DFT results

Compound, Symmetry, System, Theory, Result, expt.
indium gallium zinc oxide InGaZnO4, "R3m, rhombohedral", "biaxial ε∥ = +3%, (11-20) plane", DSH, calculated smallest direct gap 3.699 eV, "unstrained InGaZnO4 (R-3m): band gap 3.27 eV (powder, optical gap)"
hexagonal WSi2, P6222, -1% uniaxial strain along [0001], hybrid DFT (HSE06), calculated smallest direct gap 1.149 eV; median energy of the optical transitions 3.807 eV, -
barium titanium tantalum oxide Ba2TiTaO6, "Fm-3m, cubic", 3 GPa, DFT (PBEsol), density of states within about 0.2 eV of the Fermi level 0.202 states/eV per atom, -
C13H11Br2N2Sb, "Cm, monoclinic", 4 GPa, BEEF-vdW, calculated smallest direct gap 2.078 eV, -
Pb3Sn2Se5, I4/mmm, +0.5% biaxial strain in the (001) plane, MACE-MPA-0 (machine-learned potential), "energy relative to the unstrained cell 0.503 meV/atom; mean in-plane stress, positive in tension 0.543 GPa", -
Ca2GeSe4, "Cmmm, orthorhombic", keeping the Ca2SnSe4 lattice, hybrid DFT (HSE06), calculated smallest direct gap 0.551 eV; median energy of the optical transitions 5.187 eV, -
manganese palladium gold antimonide Mn2PdAuSb2, "P-4m2, tetragonal", -, DFT (PBEsol), density 8.966 g/cm³; mean distance to the nearest neighbour 2.678 Å; lattice constant a 4.400 Å; lattice constant c 6.283 Å; mean distance from the Pd site to its 8 nearest neighbours 2.669 Å, -
quaternary Heusler CrFeCoGe, -, "biaxial ε∥ = -1.6%, (001) plane", DFT-LDA, net moment 0.75 μB/atom, "unstrained CrFeCoGe (F-43m): saturation moment per atom 0.7625 μB (polycrystal, 1.8 K, VSM)"